At the DFT (PBEsol) level, EuNi<sub>3</sub> (R-3m, rhombohedral) shows an atomic volume of 16 Å3/atom. According to MACE-MPA-0 (machine-learned potential), Y3PdLi2 (P4/mmm) has a frequency of the highest optical mode at Γ in the computed cell of 291.1 1/cm. At the r2SCAN meta-GGA level, AuAg<sub>2</sub>In (I4/mmm, tetragonal) (remark: without LO-TO splitting) shows a highest-frequency Γ mode without LO–TO splitting of 143 1/cm. According to r2SCAN meta-GGA, WNb<sub>2</sub> (P-1, triclinic) has a density of 11.93 g/cm3, an average nearest-neighbour interatomic distance of 2.770 angstrom, a cell parameter a of 2.809 angstrom, a b-axis lattice constant of 5.405 angstrom, a cell length c of 7.073 angstrom and an average distance from the Nb site to its 8 nearest neighbors of 2.819 angstrom. According to DFT (PBEsol), Ag<sub>3</sub>Al<sub>5</sub> (Cmm2, orthorhombic) has a K<sub>0</sub> of 99 GPa. According to r2SCAN meta-GGA, WPt<sub>2</sub> (I4/mmm, tetragonal) has a density of 20.51 g/cm3, an average nearest-neighbour interatomic distance of 2.736 angstrom, a cell parameter a of 3.356 angstrom, a cell length c of 8.250 angstrom and an average distance from the W site to its 10 nearest neighbors of 2.743 angstrom. At the r2SCAN+D3(BJ) level, GeCl<sub>4</sub> (C2/c, monoclinic) (P = 3 GPa) shows an atomic volume of 24 Å3/atom. In the lab, GeCl4 (P21/c) at ambient pressure shows a volume of 29.76 Å³/atom (193 K, diffraction). According to MACE-MPA-0 (machine-learned potential), Co<sub>2</sub>FeSi (Fm-3m, cubic) (uniaxial ε_[001] = -3.6%, ε<sub>⊥</sub> = 0) has an E<sub>strain</sub> of 13.83 meV/atom and a σ<sub>uniaxial</sub> (tensile > 0) of -11.80 GPa.